First-principles data

ZrCuCsS3 in #63, on the r2SCAN structure; PBE0; calculated least direct gap: 2.21 eV [experimental value: band gap = 1.42 eV (diffuse reflectance)]
RbSb in #19, on the r2SCAN+rVV10 structure; B3LYP; calculated least direct gap: 1.53 eV [experimental value: band gap = 0.88 eV]
orthorhombic CuGeO3 in Pmma; r²SCAN+D3; calculated least direct gap: 1.97 eV [experimental value: CuGeO3 (dehydrated dioptase type, R-3): band gap = 3.47 eV (powder, 300 K, UV-VIS reflectance)]
Cu4KAsS4 in #4, on the r2SCAN structure; r²SCAN0; calculated least direct gap: 3.13 eV
Sn3HgCs2Se8 in #19, on the r2SCAN+rVV10 structure; B3LYP (remark: it relaxed far from the starting structure); calculated least direct gap: 2.16 eV [experimental value: band gap = 1.96 eV (orthorhombic)]
caesium tin iodide (CsSnI3) in #62; vdW-DF-cx (remark: it relaxed far from the starting structure); calculated least direct gap: 0.70 eV
karrooite (magnesium dititanate) in #63; r²SCAN0; calculated least direct gap: 5.70 eV [experimental value: band gap = 3.4 eV (pseudobrookite)]
NaCl-type calcium monotelluride, on the r2SCAN+rVV10 structure; r²SCAN0; calculated least direct gap: 4.47 eV
BaMnO3 in P63mc, on the r2SCAN+U structure; LAK; calculated least direct gap: 2.80 eV
TiCu2Rb2S4 in #132, on the r2SCAN structure; an optimally tuned hybrid with spin-orbit coupling; calculated least direct gap: 3.60 eV
BaGd2CuO5 in Pnma; r²SCAN+U; calculated least direct gap: 2.12 eV
K2Au2SnS4 in P-1, on the r2SCAN+rVV10 structure; r²SCANh; calculated least direct gap: 2.89 eV
scheelite-type lead tungsten oxide; MS2; calculated least direct gap: 3.49 eV [experimental value: optical gap = 4.2 eV (room-temperature reflectance maximum)]
HfPtSn in F-43m; RPBE; calculated least direct gap: 1.86 eV
MoNa3O4Cl in #129, on the r2SCAN structure; CAM-B3LYP; calculated least direct gap: 9.12 eV
Hg3Cs2S4 in #72; HSE06, corrected for spin-orbit coupling; calculated least direct gap: 2.81 eV [experimental value: band gap = 2.81 eV (direct)]
rhombohedral cesium tribromogermanate; vdW-DF3-opt2; calculated least direct gap: 0.78 eV
zircon-type holmium vanadate; r²SCAN+D4 (remark: 4f levels left out); calculated least direct gap: 3.34 eV [experimental value: band gap = 3.79 eV (optical absorption)]
PbCl2-type tin dichloride; DFT-HSE06; calculated least direct gap: 4.05 eV [experimental value: band gap = 3.9 eV (300 K, diffuse reflectance)]
Th2Se5 in #60; HSEsol; calculated least direct gap: 1.46 eV
rutile iron difluoride; HSEsol; calculated least direct gap: 3.68 eV
marcasite ruthenium diphosphide; revPBE+D3; calculated least direct gap: 1.02 eV
ThO2 in Fm-3m; revPBE; calculated least direct gap: 4.55 eV [experimental value: band gap = 5.75 eV]
spinel zinc cobaltite; DFT-HSE06; calculated least direct gap: 4.06 eV [experimental value: ZnCo2O4 (Fd-3m): band gap = 1.3 eV (film, x-ray photoemission and absorption with optical spectroscopy)]